Computed values

r2SCANh gives parawollastonite-type CdSiO₃ a formation energy of -2.39 eV atom⁻¹. When CdSiO3 (P21/c) is measured, the formation enthalpy is -1189 kJ/mol (monoclinic, 298 K). optB86b-vdW gives Heusler Co2TiAl [Fm-3m] a formation energy of -0.63 eV atom⁻¹. Experiment gives Co2TiAl (Fm-3m) a formation enthalpy of -220 kJ/mol (powder, 298 K, high-temperature direct synthesis calorimetry). optB88-vdW predicts that laurite (RuS₂) has a formation energy of -0.64 eV atom⁻¹. In the lab, it shows a formation enthalpy of -49.2 kcal/mol (298 K). revTPSS predicts that paratellurite (TeO₂) has a formation energy of -1.02 eV atom⁻¹. Experiment gives it a formation enthalpy of -77.58 kcal/mol (291 K). PET-OMATPES (a learned potential that was trained on r2SCAN), at its own relaxed structure and not DFT's predicts that the chromium fluoride CrF₃ [R3̄c, no. 167] has a formation energy of -3.14 eV atom⁻¹. As measured, it has a formation enthalpy of -277 kcal/mol (298 K). r2SCAN+rVV10 gives Ba(IO₃)₂·H₂O [C2/c, no. 15] a formation energy of -1.17 eV atom⁻¹. As measured, it has a formation enthalpy of -1337 kJ/mol for Ba(IO3)2(H2O), or -1.155 eV/atom (monoclinic, 298 K). vdW-DF-cx predicts that K2NiF4-type Ba₂ZrS₄ has a formation energy of -2.04 eV atom⁻¹. RPBE predicts that FePS₃ [C2/m, no. 12] has a formation energy of -0.23 eV atom⁻¹. rev-vdW-DF2 predicts that olivine-type Cd₂GeO₄ has a formation energy of -1.47 eV atom⁻¹. LAK gives Na₃MoO₄Cl [P4/nmm, no. 129] a formation energy of -2.30 eV atom⁻¹. DFT-PBEsol predicts that LuNi [Pnma] has a formation energy of -0.48 eV atom⁻¹. In experiments on it, the formation enthalpy is -94.59 kJ/mol (powder, high-temperature direct synthesis calorimetry). r2SCAN+D4 gives LiIn intermetallic [Fd3̄m, no. 227] a formation energy of -0.35 eV atom⁻¹.